DFT results

CoAg2Cu5 (P3m1) was studied in r²SCAN, where its magnetic moment equals 0.24 μB per atom.

Within PBE+D3, orthorhombic ordered Sn₀.₂₅Ge₀.₇₅O₂ (Cmmm) (+2.4% [010] uniaxial strain) is found to have a hole mass (harmonic mean over directions) of 1.418 m_e.

Within PBEsol, hexagonal Ag₃Sb (P6̄m2) (biaxially strained by +2% in the (0001) plane, cell otherwise fixed) (remark: doubtful) is found to have a density of states within about 0.2 eV of the Fermi level of 0.363 states/eV per atom and a mean Fermi velocity of 9.386 10⁵ m/s.

Within PET-OMat-S (machine-learned potential), monoclinic Pb₂P₂S₇ (C2) (+0.5% [001] uniaxial strain) (remark: doubtful: it relaxed to a cell whose proportions differ from the given one's by over 8%) is found to have a volume of 27.6 Å³ per atom.

tetragonal CrNbN₂ (P4/mmm) (ferromagnetic (110) planes stacked antiferromagnetically) was studied in PBEsol, where its largest spin moment on one atom equals 2.424 μB and its energy relative to the ferromagnetic start equals -15.05 meV per Cr atom.

Within PBEsol, monoclinic ordered Zr₀.₂₅Ti₀.₇₅Si (Pm) ((100)-plane biaxial strain: +3%) is found to have a longest distance from Si to its first shell of neighbours of 2.921 Å and a strain normal to the (100) plane of -1.683 %.

rhombohedral LiSbS₃ (R3c) was studied in PBE, where its calculated band gap equals 0.52 eV.

tetragonal ordered Ba₀.₅Sr₀.₅HfO₃ (P4/mmm) ((001)-plane biaxial strain: -1.5%) was studied in PBEsol, where its volume equals 13.7 Å³ per atom.

orthorhombic tantala (Pmmn) ((100)-plane biaxial strain: -2%) was studied in CHGNet 0.3.0+D3(BJ) (machine-learned potential), where its energy relative to the unstrained cell equals 12.07 meV/atom and its mean in-plane stress, positive in tension equals -6.842 GPa.

Within PW91, tetragonal FeYAsS (P4/nmm) (ferromagnetic order) (remark: doubtful: it includes the strain energy of another functional's geometry) is found to have a formation energy of -0.94 eV per atom.

Within PBE, CsNaClI (R3m) is found to have a density of 3.364 g/cm³, a mean distance to the nearest neighbour of 3.247 Å, a lattice constant a of 4.744 Å, a lattice constant c of 24.18 Å and a mean distance from the Na site to its 6 nearest neighbours of 3.195 Å.

Cu3SiTe (Pmmm) was studied in SCAN, where its density of states within about 0.2 eV of the Fermi level equals 0.454 states/eV per atom.

Within LDA, tetragonal ordered Zr₀.₅Ti₀.₅N (P4/mmm) (remark: doubtful: it includes the strain energy of another functional's geometry) is found to have an energy relative to the C2/m structure of 27.68 meV/atom.

Within GLLB-SC, SnSi3O8 (C2/m) is found to have a calculated band gap of 5.60 eV.

Co2RhAl (Immm) was studied in PET-OMat-S (machine-learned potential), where its formation energy equals -0.31 eV per atom.

monoclinic Ta₅ZrC₃Si₃ (Cm) was studied in PW91 (remark: doubtful: it includes the strain energy of another functional's geometry), where its formation energy equals -0.44 eV per atom.

Within r²SCAN+D4, antifluorite dimagnesium carbide (-3.6% [001] uniaxial strain) is found to have an electron effective mass of 0.27 electron masses.

cubic RbCuSe (F4̄3m) was studied in SCAN (remark: doubtful: the gap is so narrow that the bands may be crossed or inverted), where its calculated band gap equals 0.09 eV.

NaRuO2 (R-3m) (-1.5% uniaxial strain along [0001]) was studied in PBE, where its magnetic moment equals 0.25 μB per atom.

hexagonal iron germanide (P6/mmm) (ferromagnetic (0001) planes stacked antiferromagnetically) was studied in PBE, where its volume equals 14.5 Å³ per atom. Measurements on FeGe (P213) find a volume of 12.89 Å³/atom (diffraction).

Within SevenNet-0 (machine-learned potential), B19 MoIr (Pmma) (-1% uniaxial strain along [010]) is found to have a volume of 15.0 Å³ per atom. In the lab, unstrained MoIr (Pmma) shows a volume of 14.64 Å³/atom (diffraction).

tetragonal La₃TiAl₂O₉ (P4/mmm) (biaxially strained by +3% in the (001) plane, cell otherwise fixed) was studied in PBE, where its calculated band gap equals 0.00 eV.

Within PBEsol+D3(BJ), hexagonal sodium sulphide (P6₃/mmc) (at 4 GPa) is found to have a calculated band gap of 2.24 eV.

Within PBE, FePtNi3 (I4mm) (-2% biaxial strain in the (001) plane) is found to have a strain normal to the (001) plane of 2.440 %.

Within PBE+D3(BJ), trigonal ordered MoS₁.₅Te₀.₅ (P3m1) is found to have a calculated smallest direct gap of 0.977 eV.

Within PET-OMat-S (machine-learned potential), wurtzite indium phosphide (P6₃mc) (+1.2% [0001] uniaxial strain) is found to have an energy relative to the unstrained cell of 1.318 meV/atom and a uniaxial stress, positive in tension of 1.309 GPa.

tetragonal FeCo₇ (P4/mmm) was studied in PBEsol, where its magnetic moment equals 1.75 μB per atom.

CsCl-type MnZn (biaxially strained by +1.6% in the (001) plane, cell otherwise fixed) was studied in PBE, where its calculated band gap equals 0.00 eV.

Within WC, 2H-silver aluminate is found to have a volume of 11.1 Å³ per atom. Experiment gives AgAlO2 (P63/mmc) a volume of 11.09 Å³/atom (diffraction).

Within r²SCAN, orthorhombic ZrSi₂O₆ (C222) (at 4.5 GPa) is found to have a volume of 16.3 Å³ per atom.

Within PBE, cubic potassium (Im3̄m) is found to have a density of states within about 0.2 eV of the Fermi level of 0.759 states/eV per atom, a mean Fermi velocity of 8.166 10⁵ m/s, a Drude plasma energy (mean over directions) of 4.168 eV and a resistivity times mean free path, ρλ (mean over directions) of 22.35 10⁻¹⁶ Ω m². Experimentally, it has a plasma energy of 3.94 eV (from optical plasma edge, core polarisation neglected).

Heusler TiAlRu₂ (Fm3̄m) was studied in PET-OMAD-S (machine-learned potential), where its volume equals 13.6 Å³ per atom.